Ti4P3 (I-43d): theory against experiment

Density. Calculations give 4.62 g/cm³ with DFT (PBE) and 4.64 g/cm³ with DFT (r2SCAN). In the lab it is 4.615 g/cm³ (X-ray).

Volume. Calculations give 14.54 Å³/atom with DFT (r2SCAN) and 14.62 Å³/atom with DFT (PBE). Measurements give 14.65 Å³/atom (diffraction).

Lattice constant a. Calculations give 7.411 Å with DFT (r2SCAN). Measurements give 7.43 Å (cubic) and 7.425 Å (cubic).